Calculated properties

Compound; Symmetry; System; measured; Method; Atomic volume [Å³/atom]
BaSrCl4; Pmn21; -; -; r²SCAN+rVV10; 27
rhombohedral CaCN2; R-3m; -; volume 14.54 Å³/atom (diffraction); DFT-r2SCAN; 14
triclinic PdCl2; P-1; -; PdCl2 (Pnnm): volume 23.33 Å³/atom (diffraction); r²SCAN+rVV10; 22
Na2Ti(BO3)2; R-3m; -; -; r²SCAN+rVV10; 10
rhombohedral PaNI; R-3m; -; -; vdW-DF-cx; 24
monoclinic Ac4Cu3IrO12; P2/m; -; -; DFT-r2SCAN; 13
rhombohedral NaAl(CO3)2; R-3c; -; -; DFT-r2SCAN; 10
triclinic AuMo3SeI5; P-1; nonmagnetic calculation; -; DFT-r2SCAN; 40
rhombohedral RaPbSe2; R-3m; -; -; r²SCANh; 34
Sr2Ca3Mn3O12; I4mm; -; -; DFT-r2SCAN; 12
VBrCl; P3m1; -; -; r²SCAN+rVV10; 23
rhombohedral LuOF; R-3m; -; -; rev-vdW-DF2; 14
rhombohedral CdNiO3; R-3; -; -; DFT-r2SCAN; 11
Hf3N2; P-3m1; -; -; r²SCAN+rVV10; 14
Tl5Te3; I4/mcm; -; volume 31.44 Å³/atom (diffraction); DFT-PBE; 34
monoclinic Ti3Re3Si2B; Pm; -; -; DFT-r2SCAN; 14